At the DFT (PBEsol) level, ordered NbAs<sub>0.5</sub>P<sub>0.5</sub> [Cc] (+1.6% biaxial strain in the (001) plane) shows a calculated bandgap of 0.00 eV.
According to DFT (PBEsol), N<sub>2</sub>VW [R-3m] (on the lattice of ZrWN2) has a calculated bandgap of 0.00 eV.
According to DFT-LDA, AsBrFe<sub>2</sub> [P-6m2] (spins alternating (10-10) planes) has a calculated bandgap of 0.00 eV.
According to WC, SnSi7 [Pm] (-1% biaxial strain in the (001) plane) (remark: doubtful: the gap is so narrow that the bands may be crossed or inverted) has a calculated bandgap of 0.09 eV.
At the hybrid DFT (HSE06) level, Se<sub>5</sub>TiW [Pmn2<sub>1</sub>] (at 2.5 GPa) shows a calculated bandgap of 0.94 eV.
At the HSE06@PBE level, F<sub>6</sub>LiNa<sub>2</sub>Tl [Fm-3m] shows a calculated bandgap of 5.30 eV.
At the vdW-DF-cx level, ordered Hf<sub>0.5</sub>Ti<sub>0.5</sub>S<sub>2</sub> [P2/m] (remark: doubtful: the gap is so narrow that the bands may be crossed or inverted) shows a calculated bandgap of 0.06 eV.
According to DFT (PBEsol), ordered Hf<sub>0.5</sub>Zr<sub>0.5</sub>Se<sub>2</sub> [P-4m2] has a calculated bandgap of 0.17 eV.
At the LDA+U level, KCrS2 [R-3m] (spins ferromagnetic) shows a calculated bandgap of 1.51 eV.
According to DFT (PBEsol), AlAs<sub>5</sub>Ga<sub>6</sub>P<sub>2</sub> [R3m] (+2% uniaxial strain along [0001], other dimensions held) has a calculated bandgap of 0.59 eV.
At the PBE0 level, N<sub>4</sub>Sn<sub>3</sub> [P31c] shows a calculated bandgap of 2.24 eV. When N4Sn3 (Fd-3m) is measured, the band gap is 1.6 eV (powder, soft X-ray absorption and emission spectroscopy).
At the DFT (r2SCAN) level, BaCd2Sb2 [P-3m1] shows a calculated bandgap of 0.22 eV.